First-principles data

trigonal KLuSe<sub>2</sub> (P-3m1, no. 164), (10-10) plane strained biaxially by +1%
functional: DFT (r2SCAN)
remark: without LO-TO splitting
maximum zone-center phonon frequency (no LO-TO splitting): 183 1/cm

AlSiS3 (P-31m)
functional: DFT (LDA)
remark: without LO-TO splitting
maximum zone-center phonon frequency (no LO-TO splitting): 604 1/cm

rhombohedral vanadium(IV) sulfide (R-3m, no. 166), (0001) plane strained biaxially by +1.6%
functional: r²SCAN+D3(BJ)
remark: without LO-TO splitting
maximum zone-center phonon frequency (no LO-TO splitting): 409 1/cm
expt.: unstrained VS2 (P-3m1): highest zone-centre phonon = 390 cm⁻¹ (powder, 5 K, far-infrared absorption in a CsI pellet)

cubic NiAlGe (F-43m, no. 216), P = 12 GPa
functional: PET-OMAD-S (machine-learned potential)
remark: without LO-TO splitting
maximum zone-center phonon frequency (no LO-TO splitting): 342 1/cm

tetragonal ZnTl<sub>2</sub> (I4/mcm, no. 140), using the ZnIn<sub>2</sub> cell parameters
functional: PET-OMat-S (machine-learned potential)
remark: without LO-TO splitting
maximum zone-center phonon frequency (no LO-TO splitting): 171 1/cm

Sc2BiS4 (C2/m)
functional: PET-OMat-S (machine-learned potential)
remark: without LO-TO splitting
maximum zone-center phonon frequency (no LO-TO splitting): 310 1/cm

MgCd2ZnS4 (P-42m)
functional: PET-OMAD-S (machine-learned potential)
remark: without LO-TO splitting
maximum zone-center phonon frequency (no LO-TO splitting): 340 1/cm

tetragonal Al<sub>3</sub>NAs<sub>2</sub> (I-4m2, no. 119), (001) plane strained biaxially by +4.5%
functional: DFT (r2SCAN)
remark: without LO-TO splitting
maximum zone-center phonon frequency (no LO-TO splitting): 473 1/cm

K2CdF6 (Fm-3m)
functional: PET-MAD-S 1.6 (machine-learned potential)
remark: without LO-TO splitting
maximum zone-center phonon frequency (no LO-TO splitting): 495 1/cm

orthorhombic InGaS<sub>3</sub> (Cmc2<sub>1</sub>, no. 36), (010) plane strained biaxially by +0.75%
functional: rVV10
remark: without LO-TO splitting
maximum zone-center phonon frequency (no LO-TO splitting): 355 1/cm

rhombohedral ordered Ba<sub>0.5</sub>Ca<sub>0.5</sub>S (R-3m, no. 166), (0001) plane strained biaxially by +1.6%
functional: WC
remark: without LO-TO splitting
maximum zone-center phonon frequency (no LO-TO splitting): 237 1/cm

Bi2Ti4O11 (C2/m)
functional: MACE-MPA-0 (machine-learned potential)
remark: without LO-TO splitting
maximum zone-center phonon frequency (no LO-TO splitting): 863 1/cm

cubic beryllium telluride (F-43m, no. 216), -0.5% axial strain in the [001] direction
functional: DFT-PBEsol
remark: without LO-TO splitting
maximum zone-center phonon frequency (no LO-TO splitting): 473 1/cm
expt.: BeTe (F-43m): highest zone-centre phonon = 461 cm⁻¹ (film, Raman scattering)

Ti4PAsBiSb (P2/m), +3% biaxial strain in the (001) plane
functional: DFT (r2SCAN)
remark: without LO-TO splitting
maximum zone-center phonon frequency (no LO-TO splitting): 416 1/cm

NbB4 (P63/mmc)
functional: HISS+SOC
remark: without LO-TO splitting
maximum zone-center phonon frequency (no LO-TO splitting): 976 1/cm

TaPt (P4/nmm), +3% biaxial strain in the (100) plane, other dimensions held
functional: DFT-PBEsol
remark: without LO-TO splitting
maximum zone-center phonon frequency (no LO-TO splitting): 166 1/cm

monoclinic InSbF<sub>6</sub> (C2/m, no. 12), [100]–[010] shear strain: +2.25%
functional: DFT-PBEsol
remark: without LO-TO splitting
maximum zone-center phonon frequency (no LO-TO splitting): 537 1/cm

tetragonal CoZn<sub>3</sub> (I4/mmm, no. 139)
functional: DFT (r2SCAN)
remark: doubtful: a missing or small moment may come from starting with too little spin, or none; without LO-TO splitting
maximum zone-center phonon frequency (no LO-TO splitting): 228 1/cm

monoclinic Mg<sub>2</sub>Rh (C2/c, no. 15)
functional: HISS
remark: without LO-TO splitting
maximum zone-center phonon frequency (no LO-TO splitting): 385 1/cm

trigonal BaIrSnO<sub>6</sub> (P312, no. 149)
functional: MACE-MPA-0 (machine-learned potential)
remark: not the ground state; without LO-TO splitting
maximum zone-center phonon frequency (no LO-TO splitting): 623 1/cm

trigonal In<sub>2</sub>GaP<sub>2</sub>Sb (P3m1, no. 156)
functional: PET-OMat-S (machine-learned potential)
remark: without LO-TO splitting
maximum zone-center phonon frequency (no LO-TO splitting): 307 1/cm

orthorhombic dicalcium cuprate (Immm, no. 71), -2% axial strain in the [100] direction
functional: DFT-PBEsol
remark: without LO-TO splitting
maximum zone-center phonon frequency (no LO-TO splitting): 649 1/cm
expt.: unstrained Ca2CuO3 (Immm): highest zone-centre phonon = 670 cm⁻¹ (powder, FTIR transmission)

tetragonal Nb<sub>2</sub>VMn<sub>3</sub> (P4/mmm, no. 123), (110) biaxial strain, ε<sub>∥</sub> = +3%, ε<sub>⊥</sub> = 0
functional: hybrid DFT (HSE06)
remark: without LO-TO splitting
maximum zone-center phonon frequency (no LO-TO splitting): 335 1/cm

trigonal In<sub>3</sub>B<sub>3</sub>As<sub>2</sub>Sb<sub>4</sub> (P3m1, no. 156)
functional: DFT-PBEsol
remark: without LO-TO splitting
maximum zone-center phonon frequency (no LO-TO splitting): 654 1/cm

rhombohedral GeBi<sub>2</sub>Se<sub>4</sub> (R-3m, no. 166), P = 1.5 GPa
functional: r²SCAN+rVV10
remark: without LO-TO splitting
maximum zone-center phonon frequency (no LO-TO splitting): 193 1/cm

rhombohedral Al<sub>2</sub>NP (R3m, no. 160)
functional: DFT (LDA)
remark: without LO-TO splitting
maximum zone-center phonon frequency (no LO-TO splitting): 658 1/cm

tetragonal ordered Sr<sub>0.5</sub>Ca<sub>0.5</sub>Te<sub>3</sub> (P-4, no. 81)
functional: DFT-PBEsol
remark: without LO-TO splitting
maximum zone-center phonon frequency (no LO-TO splitting): 160 1/cm

1T-niobium(IV) selenide, +1.5% axial strain in the [1-100] direction
functional: r²SCAN+D3(BJ)
remark: without LO-TO splitting
maximum zone-center phonon frequency (no LO-TO splitting): 308 1/cm

cubic Ba<sub>2</sub>ZrPbO<sub>6</sub> (Fm-3m, no. 225), +1% axial strain in the [111] direction
functional: DFT-PBEsol
remark: without LO-TO splitting
maximum zone-center phonon frequency (no LO-TO splitting): 741 1/cm

Sb4S3SeTe2 (R3m)
functional: rVV10
remark: without LO-TO splitting
maximum zone-center phonon frequency (no LO-TO splitting): 234 1/cm

Ga2Te3 (I41md), +0.75% biaxial strain in the (001) plane
functional: DFT (r2SCAN)
remark: without LO-TO splitting
maximum zone-center phonon frequency (no LO-TO splitting): 252 1/cm

cubic ZrPdCuSn (F-43m, no. 216)
functional: DFT (r2SCAN)
remark: without LO-TO splitting
maximum zone-center phonon frequency (no LO-TO splitting): 168 1/cm